DFT results

According to HSEsol, Mg16Cd7Sb2Te23 (space group P1) has a volume of 33.3 Å³ per atom. According to DFT (r2SCAN), Rb2Sb4O11 (space group C2/m) has a volume of 15.8 Å³ per atom. Experimentally, it has a volume of 15.59 Å³/atom (120 K, diffraction). According to DFT (r2SCAN), CoNi4Cu11 (space group R3m) has a volume of 11.2 Å³ per atom. According to DFT (r2SCAN), AcAsS (space group P21/m) has a volume of 26.7 Å³ per atom. At the r²SCAN+D4 level, LaSb3S6 (space group Pc) shows a volume of 25.1 Å³ per atom. At the r²SCAN+D4 level, AgTe (space group P-3m1) shows a volume of 27.6 Å³ per atom. Measurements on AgTe (Pnma) find a volume of 25.74 Å³/atom (diffraction). At the DFT (r2SCAN) level, Zr2N (space group P4/mmm) shows a volume of 16.0 Å³ per atom. According to r²SCAN+rVV10, Cs2(N3)I (space group I4/mmm) has a volume of 29.4 Å³ per atom. According to hybrid DFT (HSE06), La5Al3Ti3O18 (space group P-1) has a volume of 11.6 Å³ per atom. At the r²SCAN+rVV10 level, LiNiIn2 (space group Fm-3m) shows a volume of 15.8 Å³ per atom. At the DFT (r2SCAN) level, ScHf5O11(OH) (space group P21/c) shows a volume of 11.0 Å³ per atom. According to DFT (r2SCAN), PbCd4Al12S21 (space group Fmm2) has a volume of 23.1 Å³ per atom.